Simulation summary

InHf5 (P4/mmm, tetragonal); PET-MAD-S 1.6 (machine-learned potential) (remark: without LO-TO splitting); highest zone-center phonon 139 cm⁻¹
B2 VRu (Pm-3m), +1.5% biaxial strain in the (110) plane; TM; volume 13.5 Å³ per atom; vs measured: unstrained VRu (Pm-3m): volume 13.37 Å³/atom (diffraction)
Al4GaAsSb4 (R3m, rhombohedral); r2SCAN+SOC (remark: doubtful: it includes the strain energy of another functional's geometry); formation energy -0.29 eV per atom
BiAg2SbSe4 (P2/m, monoclinic); MACE-MPA-0 (machine-learned potential) (remark: without LO-TO splitting); highest zone-center phonon 161 cm⁻¹
Mo2RuNi (Pmm2); MACE-MPA-0 (machine-learned potential); lowest optical phonon at the zone centre (negative if imaginary) 74.87 cm⁻¹
Al2InP2N (I-4m2, tetragonal); DFT (PBEsol); lowest optical phonon at the zone centre (negative if imaginary) 79.65 cm⁻¹; mean lattice thermal conductivity at 300 K 13.92 W/(m K); lattice thermal conductivity across the c axis at 300 K 17.49 W/(m K); mean lattice thermal conductivity at 300 K with a single isotope of each element 13.94 W/(m K)
MgV2O6 (magnesium metavanadate) (C2/m, monoclinic), pressurized to 16 GPa; PET-MAD-S 1.6 (machine-learned potential); volume 9.8 Å³ per atom; vs measured: MgV2O6 (C2/m) at ambient pressure: volume 11.28 Å³/atom (diffraction)
Ga2AlAsO7 (Cm, monoclinic), cell parameters taken from AlGa2PO7; r2SCAN meta-GGA; mean distance to the nearest neighbour 1.745 Å; mean distance from the As site to its 4 nearest neighbours 1.660 Å
WMoTa2C3 (R3m, rhombohedral); r2SCAN meta-GGA; resistivity from phonons at 300 K (in the basal plane) 64.47 μΩ cm; resistivity from phonons at 300 K (along c) 105.2 μΩ cm; electron-phonon coupling constant λ 1.231; electrons' mean free path at 300 K 1.701 nm
AlB2 (aluminum diboride) (P6/mmm, hexagonal), uniaxial strain ∥ [0001]: +1%; HSE06 hybrid DFT; lowest optical phonon at the zone centre (negative if imaginary) 290.6 cm⁻¹
AlGaPAs (R3m, rhombohedral), cell parameters taken from InAlPAs; HSE03; calculated band gap 1.23 eV
CuZnBi (F-43m); DFT (PBEsol); density of states within about 0.2 eV of the Fermi level 0.330 states/eV per atom; mean Fermi velocity 10.46 10⁵ m/s
CuNiRuTi3 (P4mm, tetragonal); HSE12; calculated band gap 0.00 eV
TiTaGe2Si2 (C2, monoclinic); PBEsol+DMFT; largest lasting moment of a d shell in the paramagnet 0.080 μB; largest instantaneous moment of a d shell 1.628 μB; mass enhancement of the quasiparticles 1.051
CoB2O4 (cobalt metaborate) (C2/c, monoclinic); HISS (remark: not the ground state); largest spin moment on one atom 2.725 μB
VAg2PO6 (C2/m, monoclinic), pressurized to 8 GPa; DFT (PBEsol) (remark: without LO-TO splitting); highest zone-center phonon 1072 cm⁻¹
ZnMgO2 (C2/m, monoclinic), uniaxial strain ∥ [010]: -3%; DFT (PBEsol); volume 9.4 Å³ per atom
In4Sb3N (P-43m, cubic); TASK; density of states within about 0.4 eV of the Fermi level 0.300 states/eV per atom
Fe2GaB2 (Cmmm); MACE-MPA-0 (machine-learned potential); lowest optical phonon at the zone centre (negative if imaginary) 132.5 cm⁻¹
Li4TeSeS4 (C2/m, monoclinic); DD-RSH-CAM; calculated band gap 1.74 eV
HgZn3Se2Te2 (R3m), +2% uniaxial strain along [1-100]; DFT (PBEsol); energy relative to the unstrained cell 1.704 meV/atom; uniaxial stress, positive in tension 1.080 GPa
NbTi2Si2 (P4/mbm, tetragonal); DFT (PBEsol); density of states within about 0.4 eV of the Fermi level 0.504 states/eV per atom
Zn3Sb6Se2S (Cm, monoclinic); r2SCAN+D3(BJ); density 5.483 g/cm³; mean distance to the nearest neighbour 2.587 Å; lattice constant a 6.980 Å; lattice constant b 12.09 Å; lattice constant c 8.345 Å; β of the conventional cell 106.2 °
GaHf2C (R-3m, rhombohedral); r2SCAN meta-GGA; lattice constant a 3.279 Å; lattice constant c 20.78 Å; density 11.30 g/cm³; mean distance to the nearest neighbour 2.429 Å